compound, symmetry, case, theory, remark, cell volume per atom [A^3/atom], measured
rhombohedral Sc4In3N7, R3m, -1.5% [0001] uniaxial strain, PBEsol, -, 12, -
trigonal CaMg5P4, P-3m1, "(0001) biaxial strain, ε = +2.4%", PBEsol+D3, -, 21, -
tetragonal LiYS2, I41/amd, -, PBEsol, -, 20, -
monoclinic SnTiSi2O7, C2, -, optB88-vdW, -, 12, -
cubic Li9NS3, Pm-3m, -, PET-OMat-S (machine-learned potential), -, 13, -
AuBeAs, P63mc, -, BEEF-vdW, -, 18, -
ScInS2, P63/mmc, -, LDA, -, 21, -
KLiZnO2, P3m1, -, r2SCAN, -, 13, -
rhombohedral Bi2Se3, R-3m, -4.5% [0001] uniaxial strain, HSE06+D3(BJ), -, 27, unstrained Bi2Se3 (R-3m): volume 28.38 Å³/atom (diffraction)
tetragonal Hf2ZrRh, P4/mmm, +0.8% [110] uniaxial strain, rVV10, -, 20, -
monoclinic Au2AgNiIn2, C2, "(010) biaxial strain, ε = +1%", r2SCAN, -, 18, -
tetragonal TiCuAl5, P4/mmm, -, EAM (force field), doubtful: it relaxed to a cell whose proportions differ from the given one's by over 8%, 17, -
trigonal Ba2SrSb2, P-3m1, -, PET-MAD-S 1.6 (machine-learned potential), -, 43, -
rhombohedral InAlSb2, R3m, +1.6% [11-20] uniaxial strain, r2SCAN, -, 32, -
hexagonal Hf2ZrAl6, P6/mmm, -, revTPSS, -, 17, -
tetragonal Sr3ZnO4, I-42m, -, r2SCAN, -, 17, -
monoclinic CsO2F2, C2/m, -, PBEsol, -, 26, -
hexagonal Hf3N, P6322, -, HSE12s, -, 17, -
hexagonal TaMoPt6, P-6m2, -, PBEsol, -, 15, -
Zr3CoNi2Al3, P-62m, -, r2SCAN, -, 16, -
B2CS, I-42d, -, PET-OMat-S (machine-learned potential), -, 9, -
trigonal SrBi2O6, P-31m, -, PBEsol, -, 16, volume 15.77 Å³/atom (diffraction)
CoPdNi2N, P4/mmm, -, MACE-MPA-0 (machine-learned potential), -, 11, -
ScHf4Ti, Amm2, +1.2% biaxial strain in the (100) plane, PBEsol, -, 21, -
tetragonal TaPt8, I4/mmm, -, HSE12, -, 15, -
tetragonal YZrCu, P4/nmm, -, r2SCAN+D3(BJ), -, 22, -
rhombohedral BiOF, R-3m, -, HSE06, -, 16, BiOF (P4/nmm): volume 14.66 Å³/atom (diffraction)
rhombohedral SnGe5Si2, R3m, -, HSE12, -, 23, -
rhombohedral Ir4Ni, R-3m, -, HSE06, -, 13, -
triclinic Mg4Cd2TeSe5, P1, +2% [001] uniaxial strain, vdW-DF3-opt1, -, 28, -
rhombohedral CsBiSTe, R3m, -, r2SCAN, -, 36, -
trigonal Co2InGe2, P-3m1, -, TM, -, 15, -